Simulation summary

We ran PET-MAD-S 1.6 (machine-learned potential) on Ti3Mo3Si4 in Amm2 (remark: without LO-TO splitting) and found that its highest zone-center phonon is 492 cm-1. We ran PET-OMAD-S (machine-learned potential) on WTiLi2O6 in R3 (remark: without LO-TO splitting) and found that its highest zone-center phonon is 897 cm-1. When Cd3HgS2Se2 in Pm is calculated with PET-OMat-S (machine-learned potential) (remark: without LO-TO splitting), the highest zone-center phonon is 255 cm-1. We ran SevenNet-l3i5+D3(BJ) (machine-learned potential) on CdMg4O5 in Immm (at 2 GPa) (remark: without LO-TO splitting) and found that its highest zone-center phonon is 625 cm-1. We ran DFT-LDA on Hg2SSe in R-3m (remark: without LO-TO splitting) and found that its highest zone-center phonon is 199 cm-1. When a 2D sheet of InSbSTe2 is calculated with revPBE+D3(BJ) (remark: without LO-TO splitting), the highest zone-center phonon is 248 cm-1. We ran DFT-LDA on ZnSnPAs in P3m1 (remark: without LO-TO splitting) and found that its highest zone-center phonon is 326 cm-1. When nickeline (NiAs) in P6_3/mmc (-0.8% equibiaxial strain in (0001)) is calculated with GGA-PBE (remark: without LO-TO splitting), the highest zone-center phonon is 266 cm-1. As measured, C (Fd-3m) has a highest zone-centre phonon of 1332 cm⁻¹ (diamond, single crystal, T2g, Raman). We ran r²SCAN+rVV10 on C in Fd-3m (remark: without LO-TO splitting) and found that its highest zone-center phonon is 1326 cm-1. When ScAg2 in I4/mmm is calculated with PW91 (remark: without LO-TO splitting), the highest zone-center phonon is 205 cm-1. When hcp Li (shear strain of +3.6% between the [11-20] and [1-100] directions) is calculated with GGA-PBE (remark: doubtful; without LO-TO splitting), the highest zone-center phonon is 320 cm-1. When Hf6BSnSi in P-6 is calculated with PET-OMat-S (machine-learned potential) (remark: without LO-TO splitting), the highest zone-center phonon is 511 cm-1. We ran SevenNet-l3i5 (machine-learned potential) on MgCd4O5 in P63mc (remark: without LO-TO splitting) and found that its highest zone-center phonon is 534 cm-1. We ran PET-OMat-S (machine-learned potential) on Ga2InN2Sb in Imm2 (remark: without LO-TO splitting) and found that its highest zone-center phonon is 601 cm-1. When ReAl2 in P-3m1 is calculated with GGA-PBEsol (remark: without LO-TO splitting), the highest zone-center phonon is 388 cm-1. When ZrGe2SiO8 in Cmmm (-0.8% biaxial strain in the (001) plane) is calculated with GGA-PBEsol (remark: without LO-TO splitting), the highest zone-center phonon is 858 cm-1. We ran PET-OMat-S (machine-learned potential) on HgPdMgCa2 in Imm2 (remark: without LO-TO splitting) and found that its highest zone-center phonon is 241 cm-1. When Al2InSc3N6 in P3m1 (at 8 GPa) is calculated with PET-OMAD-S (machine-learned potential) (remark: without LO-TO splitting), the highest zone-center phonon is 716 cm-1. We ran r2SCAN meta-GGA on MgNaAs in P4/nmm (-1% [100] uniaxial strain) (remark: without LO-TO splitting) and found that its highest zone-center phonon is 318 cm-1. We ran GGA-PBEsol on TlTi3C in Pm-3m (remark: without LO-TO splitting) and found that its highest zone-center phonon is 657 cm-1. We ran DFT-LDA on GeBi2In2S7 in P-3m1 (remark: without LO-TO splitting) and found that its highest zone-center phonon is 284 cm-1. We ran PET-OMAD-S (machine-learned potential) on Nb2CSi in Pmc2_1 (remark: without LO-TO splitting) and found that its highest zone-center phonon is 580 cm-1. We ran MACE-MPA-0 (machine-learned potential) on TiZrSn2O6 in Fm-3m (remark: without LO-TO splitting) and found that its highest zone-center phonon is 790 cm-1. As measured, ZnO (P63mc) has a highest zone-centre phonon of 552 cm⁻¹ (the silent B1 mode, at 10 K, by inelastic neutron scattering, on a single crystal). We ran PET-MAD-S 1.6 (machine-learned potential) on ZnO in F-43m (-2% equibiaxial strain in (111)) (remark: without LO-TO splitting) and found that its highest zone-center phonon is 415 cm-1.